Simulation summary

MgGeFe4O8 (F-43m, #216), no spin | DFT-PBEsol | unit-cell parameter a: 8.110 Å | ρ_calc: 5.583 g/cm3 | average nearest-neighbor distance: 1.909 Å
Ni2Cu5 intermetallic (C2/m, #12), -2% biaxial strain in the (001) plane | DFT-PBE | unit-cell parameter a: 7.848 Å | lattice parameter b: 3.537 Å | lattice parameter c: 5.838 Å | ρ_calc: 9.025 g/cm3 | average nearest-neighbor distance: 2.491 Å | minimum first-shell distance around Ni: 2.487 Å
SnSiGe2 (Cm, #8) | DFT-PBE | unit-cell parameter a: 21.72 Å | lattice parameter b: 4.175 Å | lattice parameter c: 7.253 Å | ρ_calc: 4.700 g/cm3 | average nearest-neighbor distance: 2.489 Å
HfMoCN (P3m1, #156) | DFT-PBE | unit-cell parameter a: 3.000 Å | lattice parameter c: 5.780 Å | ρ_calc: 11.08 g/cm3 | average nearest-neighbor distance: 2.218 Å
strontium copper oxide Sr2CuO4 (I4/mmm, #139), -3% uniaxial strain along [001] | DFT (LDA) | unit-cell parameter a: 3.824 Å | lattice parameter c: 11.71 Å | ρ_calc: 5.875 g/cm3 | average nearest-neighbor distance: 2.011 Å | minimum first-shell distance around Cu: 1.855 Å | maximum first-shell Cu–neighbour separation r_max: 1.912 Å [observed: unstrained Sr2CuO4 (I4/mmm): a = 3.795, c = 12.507 Å (oxygen content 4-δ)]
GeBiSbTe4 (Cm, #8) | rev-vdW-DF2 | unit-cell parameter a: 27.75 Å | lattice parameter b: 4.319 Å | lattice parameter c: 7.486 Å | ρ_calc: 6.793 g/cm3 | average nearest-neighbor distance: 2.993 Å | β angle of the conventional unit cell: 95.17 °
Pt3Ni3GeSi2 (I-4m2, #119) | DFT-PBEsol | unit-cell parameter a: 3.776 Å | lattice parameter c: 17.92 Å | ρ_calc: 11.57 g/cm3 | average nearest-neighbor distance: 2.375 Å | minimum first-shell distance around Si: 2.347 Å | maximum first-shell Si–neighbour separation r_max: 2.386 Å
GeSi2N4 (Cc, #9), +1% uniaxial strain along [010] | DFT-PBE | unit-cell parameter a: 6.542 Å | lattice parameter b: 9.486 Å | lattice parameter c: 5.713 Å | ρ_calc: 4.217 g/cm3 | average nearest-neighbor distance: 1.764 Å | minimum first-shell distance around Si: 1.729 Å
lithium iron aluminum oxide Li2FeAlO4 (Pc, #7) | PBE+U | unit-cell parameter a: 5.019 Å | lattice parameter b: 5.455 Å | lattice parameter c: 8.128 Å | β angle of the conventional unit cell: 128.1 °
BaNiSTe (Pmm2, #25), at 4 GPa | DFT-PBEsol | unit-cell parameter a: 4.401 Å | lattice parameter b: 4.617 Å | lattice parameter c: 9.097 Å | ρ_calc: 6.390 g/cm3 | average nearest-neighbor distance: 2.556 Å | minimum first-shell distance around Te: 2.433 Å
nickel indium antimonide Ni2InSb (Immm, #71), at 8 GPa | DFT-PBE | unit-cell parameter a: 4.437 Å | lattice parameter b: 4.437 Å | lattice parameter c: 6.275 Å | ρ_calc: 9.517 g/cm3 | average nearest-neighbor distance: 2.717 Å | minimum first-shell distance around Ni: 2.717 Å
potassium lithium tantalum oxide KLiTa2O6 (R32, #155), at 4 GPa | DFT-PBEsol | unit-cell parameter a: 5.428 Å | lattice parameter c: 13.66 Å | ρ_calc: 7.202 g/cm3 | average nearest-neighbor distance: 2.049 Å | minimum first-shell distance around Ta: 1.959 Å | maximum first-shell Ta–neighbour separation r_max: 1.991 Å
magnesium metasilicate (C2/m, #12), -1.5% biaxial strain in the (100) plane | DFT (LDA) | unit-cell parameter a: 12.48 Å | lattice parameter b: 2.840 Å | lattice parameter c: 5.485 Å | ρ_calc: 3.482 g/cm3 | average nearest-neighbor distance: 1.684 Å | minimum first-shell distance around Si: 1.586 Å [observed: unstrained MgSiO3 (enstatite, Pbca): density 3.25 g/cm³]
silver chromium manganese oxide AgCrMnO4 (Cmcm, #63) | PBE+U | unit-cell parameter a: 5.821 Å | lattice parameter b: 9.066 Å | lattice parameter c: 6.873 Å
yttrium scandium aluminum nitride Y2Sc4AlN7 (Imm2, #44), +3% uniaxial strain along [100] | DFT-PBE | unit-cell parameter a: 3.330 Å | lattice parameter b: 4.596 Å | lattice parameter c: 22.63 Å | ρ_calc: 4.628 g/cm3 | average nearest-neighbor distance: 2.256 Å | minimum first-shell distance around N: 2.166 Å
tantalum niobium phosphide TaNbP2 (C2, #5) | DFT-PBEsol | unit-cell parameter a: 4.685 Å | lattice parameter b: 11.29 Å | lattice parameter c: 9.371 Å | ρ_calc: 9.002 g/cm3 | average nearest-neighbor distance: 2.513 Å | β angle of the conventional unit cell: 90.00 °
TiTaCo8Cu2 intermetallic (R3m, #160), -3% uniaxial strain along [0001] | DFT-PBEsol | unit-cell parameter a: 4.643 Å | lattice parameter c: 21.87 Å | ρ_calc: 10.10 g/cm3 | average nearest-neighbor distance: 2.385 Å | minimum first-shell distance around Cu: 2.616 Å | maximum first-shell Cu–neighbour separation r_max: 2.839 Å
yttrium scandium indium nitride YSc2InN4 (R-3m, #166) | DFT-r2SCAN | unit-cell parameter a: 3.299 Å | lattice parameter c: 31.97 Å | ρ_calc: 5.781 g/cm3 | average nearest-neighbor distance: 2.302 Å
tin bismuth bromide Sn2BiBr (Amm2, #38), at 1.5 GPa | rVV10 | unit-cell parameter a: 3.597 Å | lattice parameter b: 5.243 Å | lattice parameter c: 13.04 Å | ρ_calc: 7.110 g/cm3 | average nearest-neighbor distance: 3.133 Å | average first-shell bond length around the Bi site: 3.049 Å
Ga8As7P (P3m1) | DFT-PBEsol | unit-cell parameter a: 3.969 Å | lattice parameter c: 26.16 Å | ρ_calc: 5.180 g/cm3 | average nearest-neighbor distance: 2.429 Å | minimum first-shell distance around Ga: 2.370 Å | maximum first-shell Ga–neighbour separation r_max: 2.460 Å
hexagonal NiSe (P63/mmc), +1% biaxial strain in the (11-20) plane | DFT (LDA) | unit-cell parameter a: 3.637 Å | lattice parameter c: 5.091 Å | ρ_calc: 7.926 g/cm3 | average nearest-neighbor distance: 2.437 Å | minimum first-shell distance around Ni: 2.437 Å | maximum first-shell Ni–neighbour separation r_max: 2.546 Å [observed: unstrained NiSe (hexagonal, P63/mmc): density 7.2 g/cm³ (298 K); unstrained NiSe (sederholmite (β), P63/mmc): a = 3.65, c = 5.34 Å (Ni rich)]
zinc indium gallium oxide Zn3InGaO6 (R3m, #160), +3.6% biaxial strain in the (0001) plane | DFT-PBEsol | unit-cell parameter a: 3.412 Å | lattice parameter c: 40.12 Å | ρ_calc: 5.871 g/cm3 | average nearest-neighbor distance: 1.977 Å | minimum first-shell distance around In: 2.217 Å | maximum first-shell In–neighbour separation r_max: 2.227 Å
SiGe (P-3m1), +4.5% biaxial strain in the (0001) plane | DFT-PBE | unit-cell parameter a: 4.130 Å | lattice parameter c: 19.37 Å | ρ_calc: 3.508 g/cm3 | average nearest-neighbor distance: 2.456 Å | minimum first-shell distance around Si: 2.449 Å | maximum first-shell Si–neighbour separation r_max: 2.506 Å
Li2PdP2O7 (Imma, #74), +1.5% uniaxial strain along [100] | DFT-PBE | unit-cell parameter a: 6.603 Å | lattice parameter b: 13.15 Å | lattice parameter c: 7.244 Å | ρ_calc: 3.108 g/cm3 | average nearest-neighbor distance: 1.657 Å | minimum first-shell distance around Li: 1.979 Å [observed: Li2PdP2O7 (Imma): a = 7.495, b = 12.586, c = 5.812 Å (diffraction, on the paper's own axes)]